[r²SCAN] Sm3Ga5TiO14 in P3, temperature: 300: r2SCAN BTE lattice thermal conductivity along c at 300 K = 2.28 W m⁻¹ K⁻¹
[r2SCAN+D4] GaSiS in R-3m, No. 166: cell volume per atom = 21.3 A^3/atom
[r2SCAN+rVV10] potassium tetrathiophosphate in Pnma, No. 62: G-modulus = 11.8 GPa, elastic modulus = 30.2 GPa
[RPBE] Ti2B2O in P-6m2, No. 187, compare: mixture: volume V from the Hammer–Hansen–Nørskov functional (RPBE) = 9.38 A^3/atom, E_form (GGA-RPBE) = -1.508 eV per atom
[r²SCAN] LiZn2BO4 in I-42m, No. 121: E_f = -2.07 eV per atom
[r²SCAN] KNaBeH4 in P6_3, No. 173: ρ_calc = 1.28 g/cm³, energy above the convex hull of competing phases = 30 meV/atom, cohesive energy (E_coh) = 2.47 eV per atom
[r²SCAN] ReAl3B8 in R-3m: cell volume per atom = 8.6 A^3/atom
[HSE] silver(I) selenide in Cmcm, No. 63: calculated minimum direct energy gap = 1.46 eV, ρ_calc = 6.65 g/cm³; vs measured: Ag2Se (P212121): band gap 0.2 eV (polycrystal), density 8 g/cm³
[r²SCAN] Pb2BiBrCl6 in Immm: ε∞ = 5.61
[vdW-DF-cx] SrPbS2 in R-3m, No. 166: E_f = -1.42 eV per atom
[rev-vdW-DF2] TaBr2F2 in Immm, No. 71: ρ_calc = 5.79 g/cm³
[r²SCAN] tantalum orthoborate in I4_1/a, No. 88: high-frequency dielectric constant ε∞ (r2SCAN) = 5.30
[r2SCAN, from the optical spectrum] anticotunnite dimagnesium silicide: Drude plasma frequency = 2.24 eV
[r²SCAN] Cs4Pd7H4 in P-3m1, No. 164: calculated band gap = 0.69 eV
[r²SCAN] ThRhIn5 in P4/mmm, No. 123: cell volume per atom = 23.9 A^3/atom
[r²SCAN] magnesium tetraboride in C2/m, No. 12: E_f = -0.16 eV per atom; vs measured: MgB4 (Pnma): formation enthalpy -0.218 eV/atom (298 K, high-temperature equilibrium)